DFT-PBEsol gives ordered In0.25Ga0.75As (space group P-4m2) (lattice fixed to that of InGa3P4) a mean distance to the nearest neighbour of 2.384 Å and a mean distance from the As site to its 4 nearest neighbours of 2.404 Å.
DFT (LDA) predicts that CPb2 (space group Imm2) (P = 4 GPa) has a density of states within about 0.2 eV of the Fermi level of 0.301 states/eV per atom.
HSE06@PBE gives CdGa2O4 spinel (ε_[110] = -1%, uniaxial) a theoretical smallest direct gap of 3.068 eV. When unstrained CdGa2O4 (Fd-3m) is measured, the band gap is 3.5 eV (powder, diffuse reflectance).
LAK gives TeY (space group Fm-3m) (lattice fixed to that of LaTe) a density of states within about 0.2 eV of the Fermi level of 0.762 states/eV per atom and a mean Fermi velocity of 6.352 10⁵ m/s.
DFT-PBEsol predicts that C5Si4Ti (space group P3m1) has a mean electron mass of 1.18 electron masses.
CHGNet 0.3.0 (machine-learned potential) predicts that Ba2S6VZr (space group P-3m1) ((11-20) plane strained biaxially by -1.5%) has a volume of 25 Å³ per atom.
DFT (LDA) gives CGe4PbSi4 (space group Imm2) (remark: doubtful) a density of states within about 0.2 eV of the Fermi level of 0.147 states/eV per atom.
DFT-PBE predicts that NbSi6Ta2 (space group C222) has a lattice constant a of 4.810 Å, a lattice constant b of 8.335 Å, a lattice constant c of 6.606 Å, a density of 7.816 g/cm³, a mean distance to the nearest neighbour of 2.585 Å and a shortest distance from Nb to its first shell of neighbours of 2.615 Å.
DFT-PBE gives ordered Na0.5Li0.5Cl0.5Br0.5 (space group R3m) (P = 1.5 GPa) a volume of 21 Å³ per atom.
DFT (LDA) predicts that NaCl-type BaTe (ε_[001] = +2.4%, uniaxial) has an energy relative to the unstrained cell of 5.272 meV/atom and a uniaxial stress, positive in tension of 1.780 GPa.
AM05 predicts that HfSi (space group Cmmm) has a lowest optical phonon at the zone centre (negative if imaginary) of 100.9 cm⁻¹.
DFT-PBEsol predicts that Cu4LaPd (space group R3m) has a density of states within about 0.2 eV of the Fermi level of 0.510 states/eV per atom.
BLYP predicts that Fe2O6SrTi (space group R32) (remark: not the ground state) has a volume of 12 Å³ per atom.
DFT-PBE gives L12 ScPd3 (space group Pm-3m) (remark: without LO-TO splitting) a top optical phonon of 199 cm⁻¹.
DFT-PBEsol predicts that an isolated sheet of MoSeTe (lattice fixed to that of SnTeSe) has a net moment of 0.6 μB per atom.
DFT-PBEsol predicts that HfLaNaO6Sn (space group I-4) has a volume of 13 Å³ per atom.